[r²SCAN] baryte (barium sulfate): volume = 14.5 A^3/atom [lab value: volume 14.45 Å³/atom (diffraction)]
[SevenNet-0 (machine-learned potential)] NaAgTe₂O₇ (Imma): aggregate shear-wave velocity VS = 3.062 km s⁻¹, Debye temperature from elastic constants = 428.7 K
[HSE06] ScZrBi, (001) slab, approximately 8 Å thick, indexed in the ordered unit cell, with Li on the outermost Sc sites: work function = 3.92 eV
[PBEsol] PtGaS (P2₁), (100) surface plane, 11.0 Å thick film: IP = 5.11 eV
[r²SCAN] CsHgBiF₆ (P312): unit-cell parameter a = 6.269 Å, lattice parameter c = 6.140 Å, density ρ = 5.217 g/cm³, ⟨dNN⟩ = 2.360 Å, shortest interatomic distance d_min = 2.268 Å
[PBEsol] A15 Nb₃Au, neutral Nb vacancy defect (VNb), 32-atom host supercell (remark: doubtful: the average over energy may be far from the value at the Fermi level itself, and can even change the other way): electronic DOS in a window of about ±0.4 eV centered on the Fermi energy = 1.066 states/eV per atom
[HSE06] WCo₂Pt (I4̄m2), (100) surface plane, 3.7 Å thick film: electronic DOS in a window of about ±0.2 eV centered on the Fermi energy = 0.410 states/eV per atom, degree of spin polarisation around EF = 26.68 %, maximum local spin moment = 2.056 Bohr magnetons
[r²SCAN] Pt₂Ag₅ (C2/m): E_form = -0.01 eV/atom
[HSE06] BeGaAlTe₄ (I4̄), neutral Te vacancy defect (VTe), 35-atom cell, chemical potentials of the pure elements: defect formation energy = 2.56 eV
[AM05] Pt₃Cu (R3̄m), (112̄0) surface plane, 5.4 Å thick film: electronic DOS in a window of about ±0.2 eV centered on the Fermi energy = 1.643 states/eV per atom
[MACE-MPA-0 (machine-learned potential)] BaSr2ReO6 (I4/m): volume = 16.2 A^3/atom
[HSE12s] hexagonal cadmium selenide, Be dopant on a Cd site (BeCd), with 25% beryllium: calculated largest Eg near the Fermi energy = 1.928 eV, calculated electronic gap between occupied and empty levels = 1.928 eV [lab value: undoped CdSe (hexagonal, P63mc): band gap 1.75 eV]
[TM] TlSe-type In₀.₅Ga₀.₅Se (I4/mcm), neutral He in an interstitial position (Heᵢ), 32-atom cell, chemical potentials of the pure elements (remark: doubtful: it includes the strain energy of another functional's geometry): defect formation energy = 0.67 eV
[ωB97X] B₆As₅Sb (Pm): calculated largest Eg near the Fermi energy = 5.816 eV, calculated electronic gap between occupied and empty levels = 5.816 eV
[mBEEF] Co₂PtAl₃ (P4/mmm): electronic DOS in a window of about ±0.2 eV centered on the Fermi energy = 0.269 states/eV per atom
[PBEsol] Nb₂WMo₆ (C2/m), (100) surface plane, 18.2 Å thick film: electronic DOS in a window of about ±0.2 eV centered on the Fermi energy = 0.703 states/eV per atom
[LDA] ZrV₂Ru₃ (P4/mmm), (110) surface plane, 4.2 Å thick film: electronic DOS in a window of about ±0.2 eV centered on the Fermi energy = 0.929 states/eV per atom
[HISS] ScZrN (P3m1), O substituting for N, 1 in 9: electronic DOS in a window of about ±0.4 eV centered on the Fermi energy = 0.493 states/eV per atom
[SOGGA] HgN₂ (C2/m) (remark: doubtful; without LO-TO splitting): maximum zone-center phonon frequency (no LO-TO splitting) = 2415 cm⁻¹
[PBEsol] CaPdIn5 (P4/mmm), neutral Pd vacancy, 28-atom cell, from the pure elements: defect formation energy = 1.83 eV
[MACE-MPA-0 (machine-learned potential)] Mg₃Au₂Ag₂ (R3̄m), (112̄0) surface plane, 9.2 Å thick film: E_surf = 0.75 J/m2
[PBEsol] La₃Rh₂NiSn₃ (P6̄2m): E_form = -0.83 eV/atom
[LDA] VMo₂ (I4/mmm) (remark: doubtful: it includes the strain energy of another functional's geometry): E_form = -0.12 eV/atom
[r²SCAN] CoPt₂Ni₂ (R3m), neutral Pt vacancy defect (VPt) (next to 3 Ni and 9 Pt), 35-atom host supercell: electronic DOS in a window of about ±0.4 eV centered on the Fermi energy = 0.963 states/eV per atom, degree of spin polarisation around EF = -60.56 %, net spin magnetic moment per cell = 28.95 Bohr magnetons, maximum local spin moment = 2.141 Bohr magnetons
[r²SCAN] GaAlAsSb (Pmm2), (100) surface plane, 14.6 Å thick film: electron affinity χ = 4.14 eV
[mBEEF] ZnO (zinc(II) oxide) (P3m1), neutral Zn vacancy defect (VZn) (site 1 of 6), in the oxygen-rich limit, using a cell of 36 atoms (remark: doubtful: it includes the strain energy of another functional's geometry): defect formation energy = 2.49 eV
[PET-OMAD-S (machine-learned potential)] Ge9Si (I-4), P substituting for Si, 1 in 4: ΔE_sub = 0.25 eV
[r²SCAN] HfIrSn, (110) film, about 9 Å thick, with Ru for the outermost Ir: electronic DOS in a window of about ±0.2 eV centered on the Fermi energy = 0.792 states/eV per atom
[optB88-vdW] BaCrO4 (Pnma): calculated largest Eg near the Fermi energy = 3.087 eV, calculated electronic gap between occupied and empty levels = 3.087 eV [lab value: band gap 2.63 eV (powder, UV-visible diffuse reflectance)]
[HSE06] In₄GaAs₂Sb₃ (Imm2), (010) surface plane, 8.9 Å thick film (remark: doubtful: it includes the strain energy of another functional's geometry): E_surf = 0.45 J/m2
[r²SCAN] Zr₂TiGeO₈ (I4̄): unit-cell parameter a = 4.920 Å, lattice parameter c = 10.52 Å
[r²SCAN] Ba₂LaRuS₂O₄ (I4/mmm) (remark: not the ground state): density ρ = 5.461 g/cm³, ⟨dNN⟩ = 2.314 Å, unit-cell parameter a = 6.155 Å, lattice parameter c = 10.32 Å, mean nearest-neighbour (NN) separation for oxygen = 1.959 Å, mean nearest-neighbour (NN) separation for sulfur = 2.393 Å